## rhombohedral Sr3Bi2O4Te2 (R-3m, no. 166)
DD-RSH-CAM+SOC results
calculated band gap: 0.88 eV

## trigonal GaAlB2P4 (P3m1, no. 156)
rVV10 results
calculated band gap: 0.37 eV

## orthorhombic ordered Rb0.25K0.75I (Cmmm, no. 65)
GGA-PBEsol results
calculated band gap: 3.83 eV

## tetragonal Mn2PtPdNi2 (P4/mmm, no. 123)
vdW-DF-cx results
calculated band gap: 0.00 eV

## orthorhombic In4Al3Sb4As3 (Imm2, no. 44)
HSE12 results
calculated band gap: 1.08 eV

## coronene (C24H12), under an applied pressure of 4 GPa
LDA results
calculated band gap: 2.13 eV
experimental value: C24H12 (P21/c): optical gap = 2.8 eV (film, 100 nm, electron energy-loss spectroscopy)

## tetragonal TaCu2Al5 (I4/mmm, no. 139)
HISS results
calculated band gap: 0.00 eV

## tetragonal ordered Pd4Te0.5S0.5 (P-4, no. 81)
HSE06 results
calculated band gap: 0.00 eV